According to DFT (PBEsol), Pt2ZnAg (No. 123) (ε_biax = -2% in the (001) plane) has a volume of 14.8 Å3/atom.
According to DFT (PBEsol), chromium disulfide (No. 227) (ε_biax = -1.5% in the (001) plane) has a volume of 16.5 Å3/atom.
According to DFT (LDA), Cr2Nb2C3Si (No. 156) (ε_biax = +0.5% in the (0001) plane) has a unit cell dimension a of 3.021 Å, a unit-cell parameter c of 21.64 Å, a D_calc of 6.873 g/cm^3, an average distance from each atom to its closest neighbor of 2.133 Å, a shortest Si nearest-neighbour distance of 2.497 Å and a maximum distance from Si to its first-shell neighbors of 3.172 Å.
According to DFT (LDA), orthorhombic silver(II) fluoride has a volume of 12.8 Å3/atom. Experimentally, it has a volume of 13.80 Å³/atom (diffraction).
At the DFT (LDA) level, MgGeO2 (C2/m) (at 10 GPa) (remark: doubtful: the k-points may have missed a band edge, or a crossing of bands) shows an average electron effective mass of 0.48 m₀.
According to DFT (PBEsol), EuIn2As2 (No. 194) ([1-100] axis strained by +2%, remaining dimensions unchanged) has a highest spin moment of any atom of 6.770 μB, an E_strained − E_unstrained of 2.890 meV per atom and a σ_uniaxial (tensile > 0) of 1.714 GPa.
At the PBE+D3(BJ) level, Al4Se3S (P3m1) (+1% uniaxial strain along [11-20]) shows an E_strained − E_unstrained of 0.627 meV per atom and a σ_uniaxial (tensile > 0) of 0.857 GPa.
According to PET-MAD-S 1.6 (machine-learned potential), strontium digallide (No. 191) (-1.5% [1-100] uniaxial strain) has a volume of 25.1 Å3/atom.